{"compound": "NaF2", "space_group": "Pnnm", "method": "HSE06", "computed minimum vertical gap between the valence and conduction bands [eV]": 4.51, "volumetric mass density [g/cc]": 2.42, "ΔE vs. competing phases [meV atom⁻¹]": 84}
{"compound": "CuTe2O4Br", "space_group": "Pca2_1", "method": "r²SCAN+rVV10", "magnetic moment [Bohr magnetons per atom]": 0.00}
{"compound": "NiO", "space_group": "I4/m", "method": "r²SCAN+U", "magnetic moment [Bohr magnetons per atom]": 0.00}
{"compound": "(10-13) Co3Sc2Ge surface", "space_group": "P6_3/mmc", "method": "r²SCAN", "γ_surf [J/m²]": 1.82}
{"compound": "ThSr2O4", "space_group": "Pbam", "method": "r²SCAN", "bulk modulus K [GPa]": 100}
{"compound": "In3Rh5", "space_group": "Cmmm", "method": "r²SCAN", "E_form [eV/atom]": -0.32}
{"compound": "AlGaHgLi2S5", "space_group": "C2", "method": "r²SCAN", "bulk modulus K [GPa]": 48}
{"compound": "(11-21) SnNb12Si5C6 surface", "space_group": "P-62m", "method": "r²SCAN", "γ_surf [J/m²]": 2.11}
{"compound": "InGaSb2", "space_group": "I-42d", "method": "r²SCAN", "V/N [A^3/atom]": 31.8}
{"compound": "(001) Al6PdCa surface", "space_group": "P4/mmm", "method": "r²SCAN", "WF [eV]": 3.43}
{"compound": "PdCuSi2O6", "space_group": "Pmma", "method": "r²SCAN+U+rVV10", "modulus of rigidity [GPa]": 31, "tensile modulus [GPa]": 78}
{"compound": "CuLiO2", "space_group": "C2/c", "method": "r²SCAN+U", "computed minimum vertical gap between the valence and conduction bands [eV]": 0.95}
{"compound": "TlAl7W12O48", "space_group": "P1", "method": "r²SCAN", "magnetic moment [Bohr magnetons per atom]": 0.00}
{"compound": "Be12Cu3Pt2Ge", "space_group": "Imm2", "method": "r²SCAN", "modulus of rigidity [GPa]": 121, "tensile modulus [GPa]": 288}
{"compound": "Ca8Ni15SiO40", "space_group": "Pm", "method": "r²SCAN+U", "E_form [eV/atom]": -1.45}
{"compound": "W4Ta3N9", "space_group": "P-31m", "method": "r²SCAN", "volumetric mass density [g/cc]": 13.42, "E_coh per atom [eV/atom]": 6.96, "electronic density of states at the Fermi level N(EF) [per eV per atom]": 0.14}
{"compound": "(01-14) La6SiTe5 surface", "space_group": "P-3m1", "method": "RPBE", "RPBE-calculated hydrogen adsorption energy ΔE_H* [eV]": -0.22}
{"compound": "GaSc4Te3", "space_group": "P2/c", "method": "r²SCAN", "magnetic moment [Bohr magnetons per atom]": 0.00}
{"compound": "ZnMg2O3", "space_group": "Immm", "method": "r²SCAN+rVV10", "computed Eg [eV]": 3.64}
{"compound": "Sn2Ir", "space_group": "Fm-3m", "method": "SCAN", "V/N [A^3/atom]": 21.0, "experiment": "volume = 21.22 Å³/atom (diffraction)"}
{"compound": "TiSi2N4", "space_group": "P-3m1", "method": "HSE06", "computed minimum vertical gap between the valence and conduction bands [eV]": 2.73}
{"compound": "VK3Se4", "space_group": "P2_12_12_1", "method": "r²SCAN+rVV10", "computed Eg [eV]": 1.50}
{"compound": "Tb19As7Se18", "space_group": "Cm", "method": "r²SCAN+rVV10", "volumetric mass density [g/cc]": 6.82, "ΔE vs. competing phases [meV atom⁻¹]": 28}
{"compound": "Pt3Ni", "space_group": "P4/mmm", "method": "r²SCAN", "E_form [eV/atom]": -0.10}
{"compound": "Co3Ge2", "space_group": "Pnma", "method": "r²SCAN", "bulk modulus K [GPa]": 163}
{"compound": "PtMgSi", "space_group": "Pnma", "method": "r²SCAN", "modulus of rigidity [GPa]": 44, "tensile modulus [GPa]": 118}
{"compound": "TaIrGe", "space_group": "F-43m", "method": "r²SCAN", "modulus of rigidity [GPa]": 85, "tensile modulus [GPa]": 227}
{"compound": "(01-15) AlW3Hf2 surface", "space_group": "R-3m", "method": "r²SCAN", "γ_surf [J/m²]": 2.53}
{"compound": "Pt3NiCo2", "space_group": "Cmmm", "method": "r²SCAN", "V/N [A^3/atom]": 13.3}
{"compound": "Al14Pd32Ta3Zr9", "space_group": "P4mm", "method": "r²SCAN", "E_form [eV/atom]": -0.80}
{"compound": "NaBa5GeBiO2", "space_group": "Pnnm", "method": "HSE06", "magnetic moment [Bohr magnetons per atom]": 0.00}
{"compound": "(10-10) Ni3Hf surface", "space_group": "P6_3/mmc", "system": "NSP calculation", "method": "r²SCAN", "WF [eV]": 4.02}